Computed values

Task: estimate the r2SCAN+rVV10 on rescaled PBEsol geometries result for a (210)-oriented Mo surface in No. 229 (unreconstructed (110) vicinal) (remark: not checked against measurements).
Answer: work function φ 4.2 eV
Measurements on Mo (Im-3m) find a work function of 4.6 eV (approximate value).

Task: estimate the optB88-vdW//rev-vdW-DF2 result for a (012)-oriented Rh2Si surface in No. 62 (outer planes as cut: Si/Rh/Rh/Rh2 at depths of 0.0/0.2/0.3/0.9 Å, axes: 5.5 × 3.9 × 7.4 Å) (remark: not checked against measurements).
Answer: work function φ 5.0 eV

Task: estimate the rev-vdW-DF2 result for a (211)-oriented Ir surface in No. 225 (remark: not checked against measurements).
Answer: work function φ 5.5 eV
In experiments on Ir (fcc, Fm-3m), the work function is 5.27 eV.

Task: estimate the r2SCAN result for the (100) surface of WSi2 in I4/mmm (C11b structure, 16.1 Å slab, with a stepped cut in a cell of 3.21 × 15.60 Å).
Answer: work function φ 4.8 eV
When WSi2 (I4/mmm) is measured, the work function is 4.62 eV.

Task: estimate the r2SCAN+rVV10//rev-vdW-DF2 result for the (010) surface of TiSi2 in Fddd (outer planes as cut: Si/Ti/Si/Si at depths of 0.0/0.7/1.4/2.1 Å, axes: 4.8 × 8.3 × 8.5 Å) (remark: not checked against measurements).
Answer: work function φ 4.6 eV
In the lab, TiSi2 (Fddd) shows a work function of 3.95 eV.

Q: What does r2SCAN+rVV10 on rescaled PBEsol geometries give for a (01-16)-oriented Co surface in No. 194 (unreconstructed (0001) vicinal) (remark: not checked against measurements)?
A: The work function φ is 4.6 eV.
In experiments on Co (phase not stated), the work function is 5 eV (typical literature value).

Q: What does r2SCAN+rVV10 give for Ru(0001) with Pt in a quarter of its top layer (remark: the added element's arrangement is assumed)?
A: The work function φ is 5.2 eV.

Q: What does RPBE//rev-vdW-DF2 give for a (101)-oriented HfSi surface in No. 62 (outer planes as cut: Si/HfSi/Hf/Hf at depths of 0.0/0.4/1.5/1.9 Å, axes: 6.9 × 3.8 × 5.2 Å) (remark: not checked against measurements)?
A: The work function φ is 4.5 eV.

Q: What does r2SCAN+rVV10 give for Cu(100) with Cr in a quarter of its top layer (remark: the added element's arrangement is assumed)?
A: The work function φ is 4.4 eV.

Q: What does r2SCAN+rVV10//rev-vdW-DF2 give for a (102)-oriented PtSi surface in No. 62 (outer planes as cut: Pt/Si/Pt/Si at depths of 0.0/0.6/0.7/1.0 Å, axes: 5.7 × 3.6 × 6.0 Å) (remark: not checked against measurements)?
A: The work function φ is 4.9 eV.
When PtSi (Pnma) is measured, the work function is 5.4 eV (300 K).

Q: What does RPBE//rev-vdW-DF2 give for a (010)-oriented ZrSi2 surface in No. 63 (outer planes as cut: Zr/Si/Si/Zr at depths of 0.0/0.8/2.3/3.1 Å, axes: 3.7 × 14.8 × 3.7 Å) (remark: not checked against measurements)?
A: The work function φ is 3.2 eV.
As measured, ZrSi2 (Cmcm) has a work function of 3.95 eV.

Q: What does PBEsol give for a (501)-oriented NiAl surface in No. 221 (unreconstructed vicinal with (100) terraces ending in Al, next-to-lowest-energy edge termination in PBEsol with chemical potentials halfway between their limits, least coordinated site 6-coordinate Al, 0.5 extra Al per repeat compared with bulk and terraces) (remark: not checked against measurements)?
A: The work function φ is 4.1 eV.
In experiments on NiAl (CsCl structure (B2), Pm-3m), the work function is 4.81 eV ((110) face, photoemission low-energy cutoff).

Task: estimate the optB88-vdW//rev-vdW-DF2 result for a (0001)-oriented Ni2Al3 surface in No. 164 (outer planes as cut: Ni/Al/Ni/Al at depths of 0.0/0.7/1.4/2.4 Å, axes: 4.0 × 4.0 × 4.9 Å) (remark: not checked against measurements).
Answer: work function φ 4.8 eV

Task: estimate the r2SCAN+rVV10 result for Ta(110) with 25% of its top-layer atoms replaced by Ni (remark: the slab's magnetism may be an artefact; the added element's arrangement is assumed).
Answer: work function φ 4.5 eV

Q: What does PBEsol on r2SCAN+rVV10 geometries give for bare W(110)?
A: The work function φ is 4.9 eV.

Task: estimate the rev-vdW-DF2 result for a (111)-oriented RuAl surface in No. 221 (outer planes as cut: Al/Ru/Al/Ru at depths of 0.0/0.9/1.7/2.6 Å) (remark: not checked against measurements).
Answer: work function φ 4.7 eV

Q: What does rev-vdW-DF2 give for the (001) surface of IrSi in Pnma (outer planes as cut: Ir/Si/Si/Ir at depths of 0.0/0.9/1.7/2.6 Å, axes: 5.6 × 3.3 × 6.3 Å) (remark: not checked against measurements)?
A: The work function φ is 5.1 eV.
When IrSi (Pnma) is measured, the work function is 5.08 eV (photoemission in UHV).

Task: estimate the r2SCAN result for cleavage through a sheet of Ti on Si sites in the (111) plane of Si in Fd-3m (1.95 Ti per nm² or 1 per 4 primitive cells of the plane, neutral cell, cut between atomic planes 2.36 Å apart, with Ti on the relaxed surface after cleaving) (remark: may depend on the slab's thickness).
Answer: work function φ (of the face with Ti) 4.9 eV

Task: estimate the r2SCAN+rVV10//rev-vdW-DF2 result for a (110)-oriented Mo5Si3 surface in No. 140 (outer planes as cut: Mo2Si2/Mo2/Si/Mo2 at depths of 0.0/1.4/2.3/2.4 Å, axes: 9.7 × 9.7 × 4.9 Å) (remark: not checked against measurements).
Answer: work function φ 4.7 eV

Task: estimate the optB88-vdW//rev-vdW-DF2 result for a (310)-oriented CuAl surface in No. 12 (outer planes as cut: Al/Al/Al/Cu at depths of 0.0/0.1/0.2/0.5 Å, axes: 12.1 × 4.1 × 6.9 Å) (remark: not checked against measurements).
Answer: work function φ 4.6 eV

Q: What does r2SCAN+rVV10 on rescaled PBEsol geometries give for the (11 -1 1) surface plane of Al in No. 225 (unreconstructed (100) vicinal) (remark: not checked against measurements)?
A: The work function φ is 4.3 eV.

Q: What does RPBE give for a pseudomorphic double layer of copper on the (111) surface of rhodium (remark: the program warned about an electronic state; the added element's arrangement is assumed)?
A: The work function φ is 4.3 eV.

Q: What does RPBE//rev-vdW-DF2 give for a (110)-oriented Mo3Al surface in No. 223 (outer planes as cut: Mo2/Mo2/Al2/Mo2 at depths of 0.0/0.9/1.8/2.6 Å) (remark: not checked against measurements)?
A: The work function φ is 4.2 eV.

Q: What does optB88-vdW//rev-vdW-DF2 give for the (111) surface of RuSi in Pm-3m (outer planes as cut: Si/Ru/Si/Ru at depths of 0.0/0.8/1.7/2.5 Å) (remark: not checked against measurements)?
A: The work function φ is 5.1 eV.

Q: What does r2SCAN+rVV10//rev-vdW-DF2 give for a (110)-oriented RhSi surface in No. 62 (outer planes as cut: Si/Si/Rh/Rh at depths of 0.0/0.4/0.8/0.9 Å, axes: 5.6 × 3.1 × 6.4 Å) (remark: not checked against measurements)?
A: The work function φ is 4.7 eV.

Task: estimate the rev-vdW-DF2 result for a (210)-oriented TiSi surface in No. 62 (outer planes as cut: Si2/Si2/Ti2/Ti2 at depths of 0.0/1.6/1.8/2.3 Å, axes: 6.5 × 3.6 × 5.0 Å) (remark: not checked against measurements).
Answer: work function φ 5.1 eV

Task: estimate the PBEsol result for a (113)-oriented CoSi2 surface (fluorite structure, unreconstructed, vicinal to (111), terraces terminated by a complete Si-Co-Si trilayer, third most stable edge termination in PBEsol at mid-range chemical potentials, lowest-coordinated atom 4-fold Co, Si deficit of 1 per period relative to bulk plus terraces) (remark: not checked against measurements).
Answer: work function φ 4.2 eV

Task: estimate the RPBE//rev-vdW-DF2 result for a (001)-oriented Al3Ta surface in No. 139 (outer planes as cut: AlTa/Al2/AlTa/Al2 at depths of 0.0/2.1/4.3/6.4 Å, axes: 3.8 × 3.8 × 8.6 Å) (remark: not checked against measurements).
Answer: work function φ 4.3 eV
In the lab, Al3Ta (phase not stated) shows a work function of 3 eV (1500 K, approximate).

Task: estimate the optB88-vdW//rev-vdW-DF2 result for the (213) surface of VAl3 in I4/mmm (outer planes as cut: Al/Al/V/Al at depths of 0.0/0.4/0.7/1.1 Å, axes: 3.8 × 3.8 × 8.3 Å) (remark: not checked against measurements).
Answer: work function φ 4.3 eV

Task: estimate the optB88-vdW//rev-vdW-DF2 result for the (102) surface of NiSi in Pnma (outer planes as cut: Ni/Si/Ni/Si2 at depths of 0.0/0.5/0.6/0.9 Å, axes: 5.2 × 3.4 × 5.6 Å) (remark: not checked against measurements).
Answer: work function φ 4.8 eV
Experimentally, NiSi (Pnma) has a work function of 4.84 eV (approximate value).

Task: estimate the optB88-vdW//rev-vdW-DF2 result for a (11-21)-oriented TaSi2 surface in No. 181 (outer planes as cut: Si/TaSi/Si/TaSi at depths of 0.0/0.1/1.5/1.6 Å) (remark: not checked against measurements).
Answer: work function φ 4.6 eV
Measurements on TaSi2 (P6222) find a work function of 4.71 eV (298 K).

Task: estimate the PBEsol result for Nb(100).
Answer: work function φ 3.7 eV